Compound & Space group & System & Functional & Volume [A^3/atom] & measured \\
\hline
monoclinic RuHf$_{31}$O$_{64}$ & Cm, monoclinic & - & r2SCAN & 11.1 & - \\
trigonal Ta$_{2}$PbO$_{6}$ & P$\bar{3}$1m, trigonal & - & r2SCAN & 14.5 & - \\
NiSn3V16O48 & P1 & - & r2SCAN & 14.3 & - \\
rhombohedral Ta$_{2}$HgS$_{4}$ & R32, rhombohedral & - & r²SCAN+rVV10 & 21.0 & - \\
tetragonal V$_{2}$O$_{5}$ & P4/n, tetragonal & - & HSE06 & 14.0 & V2O5 (Pmmn): volume = 12.91 Å³/atom (diffraction) \\
rhombohedral WHf$_{2}$B$_{6}$ & R$\bar{3}$m, rhombohedral & - & r2SCAN & 9.4 & - \\
BiTaSe2 & P-6m2 & - & r²SCAN+rVV10 & 23.9 & - \\
orthorhombic Mg$_{2}$AsN$_{3}$ & Cmc2$_{1}$, orthorhombic & - & r2SCAN & 12.0 & - \\
tetragonal CdLi$_{2}$Se$_{2}$ & P4$_{2}$/nmc, tetragonal & - & r²SCAN+rVV10 & 22.1 & - \\
tetragonal InPd$_{6}$Zr$_{3}$ & P4/mmm, tetragonal & - & r2SCAN & 17.6 & - \\
tetragonal Bi$_{4}$Ta$_{32}$Hf$_{2}$KCs & P4mm, tetragonal & ISPIN = 1 & r²SCAN+rVV10 & 20.0 & - \\
monoclinic HfMgLi$_{2}$O$_{4}$ & P2/c, monoclinic & - & r2SCAN & 9.9 & - \\
rhombohedral Sn$_{8}$In$_{32}$PbS$_{31}$ & R3, rhombohedral & - & r2SCAN & 27.6 & - \\
tetragonal Mg$_{2}$Tm & P4/nmm, tetragonal & - & r2SCAN & 25.1 & - \\
orthorhombic Ir$_{8}$Sc$_{5}$Lu$_{5}$Si$_{20}$ & Amm2, orthorhombic & - & r2SCAN & 16.8 & - \\
rhombohedral Fe$_{3}$Ta$_{2}$Ge$_{2}$ & R3m, rhombohedral & - & r2SCAN & 13.7 & - \\
monoclinic V$_{4}$Ta$_{2}$Ti$_{3}$C$_{6}$ & C2/m, monoclinic & - & r2SCAN & 11.2 & - \\
trigonal Hf$_{2}$ScLi$_{7}$N$_{6}$ & P$\bar{3}$1m, trigonal & - & r2SCAN & 9.3 & - \\
orthorhombic Ga$_{2}$Mo$_{3}$B$_{4}$ & Immm, orthorhombic & - & r2SCAN & 10.6 & - \\
cubic MgN$_{2}$O$_{6}$ & Pa$\bar{3}$, cubic & - & PBEsol & 12.0 & - \\
tetragonal MgY$_{4}$Si$_{3}$ & I4/mcm, tetragonal & - & r2SCAN & 23.1 & - \\
rhombohedral PtIrNi$_{2}$ & R$\bar{3}$m, rhombohedral & - & r2SCAN & 13.0 & - \\
orthorhombic Co$_{3}$Sc$_{2}$Si$_{4}$ & Cmce, orthorhombic & - & r2SCAN & 13.2 & - \\
Li3GaC3 & P-3m1 & - & r²SCAN+rVV10 & 12.3 & - \\
triclinic Mo$_{3}$Hg$_{2}$Br$_{8}$ & P$\bar{1}$, triclinic & - & r²SCAN+rVV10 & 28.2 & - \\
tetragonal Cu$_{5}$La$_{6}$Sb$_{9}$ & I$\bar{4}$, tetragonal & ISPIN = 1 & r2SCAN & 25.6 & - \\
Cs3InNb4W4O24 & P1 & - & r²SCAN+U & 15.8 & - \\
trigonal Zn$_{2}$Ca$_{4}$As$_{2}$Te$_{3}$ & P$\bar{3}$m1, trigonal & - & r²SCAN+rVV10 & 26.5 & - \\
HfZr2N2S & P63/mmc & - & r2SCAN & 13.7 & - \\
orthorhombic BiSbS$_{4}$ & Cmc2$_{1}$, orthorhombic & - & vdW-DF-cx & 23.4 & - \\
La(O2)F & P21/m & no spin & r2SCAN & 13.3 & - \\
Ti3VC3N & I4132 & - & r2SCAN & 9.6 & - \\